DFT results

| Crystal | Space group | System | Method | Remark | Theoretical band gap [eV] | measured |
|---|---|---|---|---|---|---|
| Ga2AlNP2 | I-4m2 | +3% uniaxial strain along [001] | HSE | - | 1.29 | - |
| ZrGeO$_4$ (zirconium germanate) | I4$_1$md, tetragonal | - | evGW0@r2SCAN | - | 4.16 | - |
| Na$_2$Li$_2$TiO$_4$ | C2/m, monoclinic | at the lattice parameters of Na$_2$Li$_2$HfO$_4$ | HSE | - | 4.26 | - |
| Rb$_2$NaRhH$_6$ | P$\bar{3}$m1, trigonal | - | DD-RSH-CAM | - | 6.39 | - |
| In$_2$AlP$_3$ | P3m1, trigonal | - | mBJ | - | 2.06 | - |
| InGa3Te2S2 | P3m1 | at 6 GPa | rVV10 | - | 0.00 | - |
| S (sulfur) | Cmme, orthorhombic | under 0.5 GPa | HSE06+D3 | - | 1.73 | S (Fddd) at ambient pressure: band gap 2.6 eV (300 K) |
| BaGaSiF | P4/nmm, tetragonal | at the lattice parameters of BaAlSiF | GGA-PBEsol | - | 0.00 | - |
| Hg$_3$Zn$_2$Se$_5$ | R3m, rhombohedral | - | HISS+SOC | - | 0.59 | - |
| Cu2GeS2Se | Imm2 | - | HISS | doubtful | 1.25 | - |
| RuZn$_2$Ge | P6$_3$/mmc, hexagonal | - | r²SCAN | - | 0.00 | - |
| Rb$_2$MoH$_4$Br$_2$ | I4/mmm, tetragonal | - | HSE | - | 0.00 | - |
| B1 strontium oxide | - | +2.4% (110) biaxial strain, out-of-plane dimension fixed | mTASK | - | 5.43 | unstrained SrO (rocksalt, Fm-3m): band gap 6.1 eV (powder, O K-edge XES and XAS) |
| InBiO4 | P2/c | - | HISS | - | 2.40 | - |
| Cd$_5$S$_2$Se$_3$ | Imm2, orthorhombic | - | GGA-PBEsol | - | 0.63 | - |
| RbPtH$_2$ | Cmcm, orthorhombic | - | HSE | - | 0.00 | - |
| SrMg2H6 | P4/mmm | - | optB86b-vdW | - | 2.81 | - |
| Li$_2$NaTaS$_4$ | P$\bar{4}$2m, tetragonal | biaxial ε$_∥$ = +1.5%, (001) plane | evGW@r2SCAN | - | 6.61 | - |
| WMoSn | I4/mmm, tetragonal | biaxial ε$_∥$ = -0.5%, (001) plane | HSE | - | 0.00 | - |
| YNbSi | P4/nmm, tetragonal | - | rev-vdW-DF2 | - | 0.00 | - |
| La$_2$TiNbGe$_2$ | P$\bar{4}$m2, tetragonal | biaxial ε$_∥$ = +2%, (001) plane | HISS | - | 0.00 | - |
| LaGaAl | C2/m, monoclinic | - | r²SCAN | - | 0.00 | - |
| Nb$_2$V$_4$N$_3$ | C2, monoclinic | - | PBEsol+DMFT | - | 0.00 | - |
| K$_4$ZnSb$_2$ | R$\bar{3}$m, rhombohedral | +2% (10$\bar{1}$0) biaxial strain, out-of-plane dimension fixed | HSE | - | 1.35 | - |
| Zn2Cd2SeS3 | P1 | - | HSE | - | 2.13 | - |
| BiN$_2$F$_5$ | Immm, orthorhombic | shear strain of +3.6% between the [010] and [100] directions | HSEsol | - | 4.37 | - |
| CaZn$_2$P$_2$ | P$\bar{3}$m1, trigonal | +3% (0001) biaxial strain, out-of-plane dimension fixed | PBEsol+D3(BJ) | - | 0.64 | - |
| InAl$_4$PAs$_4$ | Imm2, orthorhombic | - | r²SCAN | - | 1.68 | - |
| LaHfNbO$_6$ | P$\bar{3}$1c, trigonal | biaxial ε$_∥$ = +0.5%, (0001) plane | HSE12+SOC | - | 5.85 | - |
| CdZn3S4 | Amm2 | +1.6% biaxial strain in the (001) plane, other dimensions held | HSE | - | 2.73 | Cd0.25Zn0.75S (alloy, P63mc): band gap 3.2 eV (film, optical absorption) |
| Mg$_3$ZrAu$_4$ | Im$\bar{3}$m, cubic | at the lattice parameters of Mg$_3$ZrIr$_4$ | HISS+SOC | - | 0.00 | - |
| SO2 | Aea2 | - | r2SCAN+D4 | - | 2.87 | - |